Computed values

With r2SCAN+rVV10, we obtain for Rb4Cu4Br11 in #123 a ΔHf of -1.09 eV/atom.
Measurements on CsCdBr3 (P63/mmc) find a formation enthalpy of -743 kJ/mol (powder, 298.1 K, solution calorimetry). Calculations on CsCdBr3 in #194 with hybrid DFT (HSE06) yield a ΔHf of -1.42 eV/atom.
With DFT (r2SCAN), we obtain for NbOsIr2 in #123 a ΔHf of -0.50 eV/atom.
With hybrid DFT (HSE06), we obtain for CaTaO2N in P-1 a ΔHf of -2.47 eV/atom.
With r2SCAN+U, we obtain for AgFeOF2 in #46 a ΔHf of -1.72 eV/atom.
Calculations on Pd2IBrCl2 in #7 with r2SCAN+rVV10 yield a ΔHf of -0.49 eV/atom.
With DFT (r2SCAN), we obtain for ThMn2GaC in Cmcm a ΔHf of -0.39 eV/atom.
With DFT (r2SCAN), we obtain for Mg2Fe(CN)6 in P-31m a ΔHf of -0.23 eV/atom.
Calculations on K2ThF6 in #139 with PBE0 yield a ΔHf of -3.64 eV/atom.
With DFT-PBE, we obtain for Pb2TeS in #166 a ΔHf of -0.46 eV/atom.
With r2SCAN+rVV10, we obtain for CsK2CdI5 in #140 a ΔHf of -1.39 eV/atom.
Calculations on SbAs in #160 with DFT (r2SCAN) yield a ΔHf of 0.00 eV/atom.
Calculations on Na5Pu3O12 in #174 with DFT (r2SCAN) yield a ΔHf of -2.38 eV/atom.
Calculations on ZrRuB in #189 with DFT (r2SCAN) yield a ΔHf of -0.76 eV/atom.
Experimentally, NaBF4 (Cmcm) has a formation enthalpy of -3.1865 eV/atom (298 K). Calculations on NaBF4 in #31 with DFT (r2SCAN) yield a ΔHf of -3.17 eV/atom.
With DFT (r2SCAN), we obtain for MgCoSe2 in #115 a ΔHf of -0.86 eV/atom.
With r2SCAN+U, we obtain for Co2Cr2O7 in #12 a ΔHf of -1.49 eV/atom.
With DFT (r2SCAN), we obtain for SrFe2O6 in #162 a ΔHf of -1.78 eV/atom.
Calculations on LiRe2O6 in Immm with DFT (r2SCAN) yield a ΔHf of -1.82 eV/atom.
Calculations on CsMnO(TeO3) in C2/m with r2SCAN+U yield a ΔHf of -1.71 eV/atom.
Calculations on MgPd3O4 in #218 with DFT (r2SCAN) yield a ΔHf of -1.12 eV/atom.
With r2SCAN+rVV10, we obtain for CsPrCdSe3 in #63 a ΔHf of -1.60 eV/atom.
With DFT (r2SCAN), we obtain for Ba4Ir4CdTl in #47 a ΔHf of -0.22 eV/atom.
Calculations on HgB2S4 in #2 with r2SCAN+rVV10 yield a ΔHf of -0.37 eV/atom.